First-principles data

Ca2Eu2In2N (space group I41/amd, no. 141) | r2SCAN meta-GGA | mean atomic volume: 26 A^3/atom
molybdenum, treated as non-magnetic | r2SCAN meta-GGA | formation energy per atom: 0.0 eV atom⁻¹
SrMg2P2 (space group P-3m1), interstitial H | r2SCAN, against HSE06's band edges | depth of the donor charge transition level from the CBM: 0.92 eV | ionisation energy of the defect's deepest level with respect to the closer band edge: 0.92 eV | acceptor level above the VBM: 1.19 eV | formation energy of interstitial H⁺ with the Fermi level at the valence band maximum: 0.47 eV
Lu2MgSe4 (space group Pnma) | the study of doping limits (r2SCAN, against HSE06's band edges) | n-type Fermi-level pinning position below the conduction band edge: -0.03 eV
Y3GaO6 (space group Cmc21, no. 36) | an estimate of Ce³⁺'s light (r2SCAN+U ΔSCF and a learned potential's force constants, scaled to measurement) | estimated Ce³⁺ 5d–4f photoluminescence (PL) energy: 2.56 eV
C4N4Te (space group P212121, no. 19) | HSE06 hybrid DFT | computed smallest valence-to-conduction band separation at the same k-point: 2.25 eV
tetragonal AGS | r2SCAN meta-GGA | donor level depth EC − ED (hydrogenic model): 32.2 meV | donor Bohr radius: 24.7 Å | static relative permittivity εr screening a point charge: 9.0
HfB2O5 (space group P21/c), neutral Hf vacancy | r2SCAN meta-GGA | net moment change per monovacancy (ΔM_vac): 0.00 Bohr magnetons
Sr3CdO (space group P4/mmm, no. 123) | r2SCAN+rVV10 | mean atomic volume: 28 A^3/atom
rhombohedral elemental antimony (0001) (space group R-3m, no. 166) | r2SCAN meta-GGA | adsorption energy E_ads of H at the r2SCAN level: 0.78 eV | energy of adsorption of OOH (r²SCAN meta-GGA): 4.166 eV | E_ads(H) − E_ads(OOH) (r²SCAN): -3.39 eV
TaTe3 (space group Cmcm) | r2SCAN+rVV10 | magnetization M: 0.0 Bohr magnetons per atom
ErPt2Si (110) (space group Pnma, no. 62) | r2SCAN meta-GGA | WF: 4.2 eV
FeCo4Ni4 (301) (space group I4/mmm, no. 139), slab: large | RPBE | ΔE_O (RPBE): -0.112 eV
Cu2InO4 (space group I41/a, no. 88) | r2SCAN meta-GGA | bulk modulus B: 175 GPa
ordered Bi2Se0.75S2.25 (001) (space group P-1, no. 2) | r2SCAN+rVV10 | χ (semilocal DFT): 4.29 eV | E_vac − E_VBM (semilocal DFT): 5.62 eV
Hg2SnSiP4 (space group I-4, no. 82) | HSE06 hybrid DFT | computed band gap: 1.2 eV
BaCuScTe3 (011) (space group Cmcm, no. 63) | r2SCAN+rVV10 | surface energy: 0.5 J/m^2
ordered Cd0.5Zn0.5S (space group P-4m2, no. 115), carriers: electrons | HSE06 with spin-orbit coupling where it matters, over all directions | electron band mass: 0.19 mₑ
MgZn2-type ZrRu2, treated as non-magnetic | r2SCAN meta-GGA | mean atomic volume: 16 A^3/atom; vs measured: ZrRu2 (P63/mmc): volume = 16.23 Å³/atom (diffraction)
CdZr(AsO4)2 (space group I-4m2, no. 119) | r2SCAN meta-GGA | mean atomic volume: 12 A^3/atom
V16NSe15 (space group Cm, no. 8) | r2SCAN meta-GGA (remark: the magnetic order is undecided) | largest local moment: 2.36 Bohr magnetons | μ0M: 0.02 T | energy gain of the FM state over the most stable alternative spin configuration: -230 meV per magnetic atom
HfAs (space group Cmcm), (010) surface | r2SCAN meta-GGA (remark: on (010), next to Hf, at a higher saddle than the lowest, with the bond at 1.28 Å) | r2SCAN TS energy for CO dissociation relative to the gas-phase molecule and clean surface: -0.979 eV
Sr2CdO3 (space group Immm, no. 71) | r2SCAN meta-GGA | mean atomic volume: 16 A^3/atom
Ba2CoO4 (space group P21/c, no. 14) | r2SCAN meta-GGA | modulus of rigidity: 31 GPa | Young modulus: 81 GPa
Y2GaSbO7 (031) (space group Imma, no. 74) | r2SCAN meta-GGA (remark: may be polar) | surface energy: 1.3 J/m^2
MnGa2 (space group P4/mmm, no. 123) | r2SCAN+rVV10 | formation energy per atom: -0.2 eV atom⁻¹
KTiIO6 (0001) (space group P312, no. 149) | r2SCAN meta-GGA | ionization potential: 5.6 eV
Ca3Zn2Sn3 (space group Cmcm), (010) surface | r2SCAN meta-GGA (remark: on (010), with the saddle 0.36 eV below the gas) | energy barrier for dissociating gaseous H2O on the surface (r²SCAN): 0.00 eV
LuSb24As7S48 (space group Cm, no. 8) | r2SCAN+D4 | formation energy per atom: -0.3 eV atom⁻¹
Bi7Ga16PS32 (space group I4, no. 79) | r2SCANh | magnetization M: 0.0 Bohr magnetons per atom
Ca3MgTe4 (space group Cmmm, no. 65) | r2SCAN+rVV10 | formation energy per atom: -1.7 eV atom⁻¹
Mn16Rh15HgSi16 (space group Cm, no. 8) | r2SCAN meta-GGA | modulus of rigidity: 73 GPa | Young modulus: 188 GPa